1. AgPS4 [P-1], Ge substituting for P, 1 in 6: LDA (remark: doubtful: the moment doesn't fit the electron count, so bands are partly filled on this k-mesh) net spin moment of the cell 0.692 μB, largest spin moment on one atom 0.127 μB
2. YLuSc2InN5 [C2, monoclinic]: PBEsol energy of formation -1.54 eV per atom
3. ZrTaNi4 [F-43m]: PBEsol+DMFT largest lasting moment of a d shell in the paramagnet 0.075 μB, largest instantaneous moment of a d shell 1.055 μB, mass enhancement of the quasiparticles 1.211
4. chalcopyrite CuGaTe2 [I-42d], Sb substituting for Ga, 1 in 10: r²SCANh (remark: doubtful: the step to a band edge, which was taken from another method's bands, may not hold here) calculated widest gap near the Fermi level 1.301 eV, calculated gap between filled and empty levels 1.301 eV [experiment: undoped CuGaTe2 (I-42d): band gap 1.24 eV (at about 300 K)]
5. MgSiO3 post-perovskite [Cmcm], Nb substituting for Si, 1 in 12: LDA net spin moment of the cell 1.001 μB, largest spin moment on one atom 0.733 μB
6. (1 0 0)-oriented Hf8Si surface [I4/mmm, tetragonal], film 18.6 angstroms in thickness: HSE06 work function 3.60 eV
7. Cu2HgSnSe3Te [Cm, monoclinic], neutral mercury-on-tin antisite, 32-site supercell, all Δμ = 0 relative to the elemental phases: MACE-MPA-0 (machine-learned potential) defect formation energy 0.82 eV
8. LiSnBr3 [Cmc21, orthorhombic]: rev-vdW-DF2 volume 31.6 Å³ per atom